Simulation summary

At the r2SCAN level, monoclinic Sb$_2$Te$_2$Se (P2$_1$/m) (remark: without LO-TO splitting) shows a top optical phonon of 186 cm⁻¹. In the lab, Sb2Te2Se (rhombohedral tetradymite-type, R-3m) shows a highest zone-centre phonon of 168 cm⁻¹ (300 K, polarised micro-Raman).